Computed values

KAlSiO4 (#82) by r2SCAN+D3(BJ)-ATM (remark: without LO-TO splitting) -> highest phonon wavenumber at q = 0 (without LO–TO splitting) 1031 cm^-1
NiAu (P4/nmm), at 2 GPa by DFT (r2SCAN) (remark: without LO-TO splitting) -> highest phonon wavenumber at q = 0 (without LO–TO splitting) 254 cm^-1
PdAu3N (#221) by hybrid DFT (HSE06) (remark: without LO-TO splitting) -> highest phonon wavenumber at q = 0 (without LO–TO splitting) 517 cm^-1
HgSc2Se4 (#111) by B1WC (remark: without LO-TO splitting) -> highest phonon wavenumber at q = 0 (without LO–TO splitting) 293 cm^-1
CoSn4 (#68), on the lattice of AuSn4 by DFT-PBEsol (remark: without LO-TO splitting) -> highest phonon wavenumber at q = 0 (without LO–TO splitting) 148 cm^-1
Cu2HgGeSe2Te2 (#42) by DFT-PBEsol (remark: without LO-TO splitting) -> highest phonon wavenumber at q = 0 (without LO–TO splitting) 238 cm^-1
Sr3Ga3Ge2SbO14 (P321) by r2SCAN+D3(BJ) (remark: without LO-TO splitting) -> highest phonon wavenumber at q = 0 (without LO–TO splitting) 840 cm^-1
SrHgSn (#186) by hybrid DFT (HSE06) (remark: without LO-TO splitting) -> highest phonon wavenumber at q = 0 (without LO–TO splitting) 139 cm^-1
Sb2GeS (I-42d) by PET-MAD-S 1.6 (machine-learned potential) (remark: without LO-TO splitting) -> highest phonon wavenumber at q = 0 (without LO–TO splitting) 202 cm^-1
Hf3Ni2Cu (#123) by DFT-PBEsol (remark: without LO-TO splitting) -> highest phonon wavenumber at q = 0 (without LO–TO splitting) 162 cm^-1
C2Cl4S2 (#14) by PET-OMat-S+D3(BJ) (machine-learned potential) (remark: without LO-TO splitting) -> highest phonon wavenumber at q = 0 (without LO–TO splitting) 824 cm^-1
ScHfIrAg (#216) by hybrid DFT (HSE06) (remark: without LO-TO splitting) -> highest phonon wavenumber at q = 0 (without LO–TO splitting) 230 cm^-1
BaCdGa (#194), on the lattice of BaCdSn by PET-OMAD-S (machine-learned potential) (remark: without LO-TO splitting) -> highest phonon wavenumber at q = 0 (without LO–TO splitting) 117 cm^-1
Sc2CS (#160), +1% biaxial strain in the (0001) plane by DFT (r2SCAN) (remark: without LO-TO splitting) -> highest phonon wavenumber at q = 0 (without LO–TO splitting) 537 cm^-1
VPt (P4/mmm), +4.5% biaxial strain in the (100) plane by HSE12s (remark: without LO-TO splitting) -> highest phonon wavenumber at q = 0 (without LO–TO splitting) 189 cm^-1
ScCuPtSn (#216) by DFT-PBEsol (remark: without LO-TO splitting) -> highest phonon wavenumber at q = 0 (without LO–TO splitting) 221 cm^-1
CmCo2 (#227) by DFT (r2SCAN) (remark: not the ground state; without LO-TO splitting) -> highest phonon wavenumber at q = 0 (without LO–TO splitting) 249 cm^-1
Sr2Sc2O5 (#12), at 2.5 GPa by DFT-PBEsol (remark: without LO-TO splitting) -> highest phonon wavenumber at q = 0 (without LO–TO splitting) 577 cm^-1
L10 MnAl by HISS (remark: doubtful; without LO-TO splitting) -> highest phonon wavenumber at q = 0 (without LO–TO splitting) 270 cm^-1
scheelite-type ZrGeO4, +1.5% biaxial strain in the (001) plane, other dimensions held by DFT-PBEsol (remark: without LO-TO splitting) -> highest phonon wavenumber at q = 0 (without LO–TO splitting) 733 cm^-1; vs measured: unstrained ZrGeO4 (I41/a): highest zone-centre phonon 802 cm⁻¹ (powder, Raman spectroscopy)
Pt4NbV3 (I4/mmm) by hybrid DFT (HSE06) (remark: without LO-TO splitting) -> highest phonon wavenumber at q = 0 (without LO–TO splitting) 256 cm^-1
1T-HfSe2 (P-3m1), +3% shear strain between [1-100] and [0001] by HSE06+D3 (remark: without LO-TO splitting) -> highest phonon wavenumber at q = 0 (without LO–TO splitting) 228 cm^-1
Hg2Zn2SSe3 (#160) by DFT-PBEsol (remark: without LO-TO splitting) -> highest phonon wavenumber at q = 0 (without LO–TO splitting) 272 cm^-1
PtCu3 (#221) by DFT-PBEsol (remark: without LO-TO splitting) -> highest phonon wavenumber at q = 0 (without LO–TO splitting) 241 cm^-1
CsRbPb2Cl6 (#31) by DFT (r2SCAN) (remark: without LO-TO splitting) -> highest phonon wavenumber at q = 0 (without LO–TO splitting) 225 cm^-1
Hg2Mg3S4Se (R3m) by DFT (r2SCAN) (remark: without LO-TO splitting) -> highest phonon wavenumber at q = 0 (without LO–TO splitting) 370 cm^-1
Nb4AlC2As (P-6m2) by DFT-PBEsol (remark: without LO-TO splitting) -> highest phonon wavenumber at q = 0 (without LO–TO splitting) 638 cm^-1
In7N3Sb4 (#146), at 4 GPa by DFT-PBEsol (remark: without LO-TO splitting) -> highest phonon wavenumber at q = 0 (without LO–TO splitting) 525 cm^-1
FeCo2In4 (#139) by MACE-MPA-0 (machine-learned potential) (remark: without LO-TO splitting) -> highest phonon wavenumber at q = 0 (without LO–TO splitting) 206 cm^-1
Au3VSe4 (#215), +0.75% biaxial strain in the (110) plane by DFT (r2SCAN) (remark: without LO-TO splitting) -> highest phonon wavenumber at q = 0 (without LO–TO splitting) 285 cm^-1
CsRb2MgBr5 (#71), +1.5% biaxial strain in the (100) plane by DFT-PBEsol (remark: without LO-TO splitting) -> highest phonon wavenumber at q = 0 (without LO–TO splitting) 254 cm^-1
GeN3Cl (P21/m), on the lattice of PbN3Cl by DFT-PBEsol (remark: without LO-TO splitting) -> highest phonon wavenumber at q = 0 (without LO–TO splitting) 2112 cm^-1